Computed values

* rock-salt mercury telluride, at a pressure of 4 GPa: WC mean atomic volume 26 Å3/atom; vs measured: HgTe (F-43m) at ambient pressure: volume = 33.85 Å³/atom (diffraction)
* NiCo2Ti3Si3 in Cm: GAM density of states N(E) averaged over approximately EF ± 0.2 eV 0.590 states/eV per atom
* GaKTe2 in I-42d: GW (G0W0 from HSE06) calculated Eg^dir 2.734 eV
* CoSe2 (cobalt diselenide) in C2/m, at a pressure of 6 GPa: HSE06 calculated bandgap energy 0.0 eV; vs measured: CoSe2 (pyrite, Pa-3) at ambient pressure: band gap = 0 eV (a metal, no gap)
* SiBiTe3 in P21/m: TASK (remark: doubtful) density of states N(E) averaged over approximately EF ± 0.2 eV 0.292 states/eV per atom
* Fe6GeO8 in Fm-3m, at a pressure of 6 GPa: r2SCAN mean atomic volume 12 Å3/atom
* Al3In3P5Sb in P3m1, biaxial ε∥ = -3%, (10-10) plane: MACE-MPA-0 (machine-learned potential) mean atomic volume 24 Å3/atom
* Pb3Zn4SiAs8 in C2: PBEsol density of states N(E) averaged over approximately EF ± 0.4 eV 0.163 states/eV per atom
* In3P2As in P-4m2, P-4m2 chemical order, 22% hetero-pairs: GFN1-xTB (tight binding) relative energy vs. the P-4m2 ordering with 44% heteroatomic pairs 4.300 meV atom⁻¹
* L21 AlCo2Mn: optB88-vdW+SOC density of states N(E) averaged over approximately EF ± 0.2 eV 0.506 states/eV per atom, largest local magnetic moment (spin contribution) 2.582 μB, maximum absolute site-resolved orbital moment m_orb 0.016 μB
* ordered MgMnS1.5Se0.5 in C2/m: SevenNet-0 (machine-learned potential) mean atomic volume 18 Å3/atom
* Hf3Se5Te in R3: HSE06+D3(BJ) calculated bandgap energy 0.9 eV
* C7H5IO2 in P21, at a pressure of 1.5 GPa: r2SCAN+D3(BJ) calculated Eg^dir 2.237 eV
* PbMg3SrN4 in Cm, ε_[001] = +1.5%, uniaxial: TM calculated bandgap energy 0.5 eV
* AlSe (aluminum monoselenide) in P63mc: rVV10 bulk modulus B 31 GPa
* delafossite CuInO2 in R-3m, +2.25% shear strain between [0001] and [11-20]: r2SCAN+rVV10 E(ε) − E(0) 0.375 meV atom⁻¹, tangential stress 0.396 GPa
* alpha-cristobalite GeO2 in P41212: PET-OMat-S (machine-learned potential) bulk modulus B 19 GPa; vs measured: GeO2 (amorphous): bulk modulus = 23.9 GPa
* BaSrCo4C4 in I422: HSE06 density of states N(E) averaged over approximately EF ± 0.2 eV 0.292 states/eV per atom
* ordered Hf0.8Zr0.2Ir in P4/mmm: PBEsol density of states N(E) averaged over approximately EF ± 0.2 eV 0.750 states/eV per atom
* Ta5C6 in Cmmm: r2SCAN formation energy from the elements -0.3 eV atom⁻¹
* Co4Pt3Mn2 in C2/m: r2SCAN mean atomic volume 13 Å3/atom
* AlSc4YN6 in P3m1: PBEsol formation energy from the elements -1.8 eV atom⁻¹
* BaZrO3 (barium zirconate) in I4/mcm, +2.25% shear deformation between [110] and [001]: rigid-ion Morse (force field) (remark: doubtful) E(ε) − E(0) 1.935 meV atom⁻¹, tangential stress 1.865 GPa
* PbZnSe2 in P4/mmm: TASK density of states N(E) averaged over approximately EF ± 0.2 eV 0.279 states/eV per atom
* WFe2Ni in P4/mmm: PET-OMat-S (machine-learned potential) c44 176.6 GPa, ν (Hill average) 0.244, polycrystalline longitudinal sound velocity 5.335 km/s, aggregate shear-wave velocity VS 3.104 km/s, θD^el 451.0 K
* SbN9 in R-3: HSE06+D3 calculated Eg^dir 3.932 eV
* TaBiCa2O6 in C2/m: PBEsol mean atomic volume 14 Å3/atom
* Na2UO4 (sodium monouranate) in I4/mmm: LDA+U+SOC calculated Eg^dir 2.940 eV
* AlInS2Se in Cmc21, biaxial ε∥ = -1.5%, (010) plane: r2SCAN calculated bandgap energy 2.4 eV
* TiCo2Mo in I-4m2, at a pressure of 10 GPa: r2SCAN-L (remark: doubtful: it includes the strain energy of another functional's geometry) H − H(I4/mmm) 65.19 meV atom⁻¹
* Mg3MoO6 in C2/m: RPA@r2SCAN formation energy from the elements -2.5 eV atom⁻¹
* OsBa2As2 in I4/mmm: PBEsol formation energy from the elements -0.2 eV atom⁻¹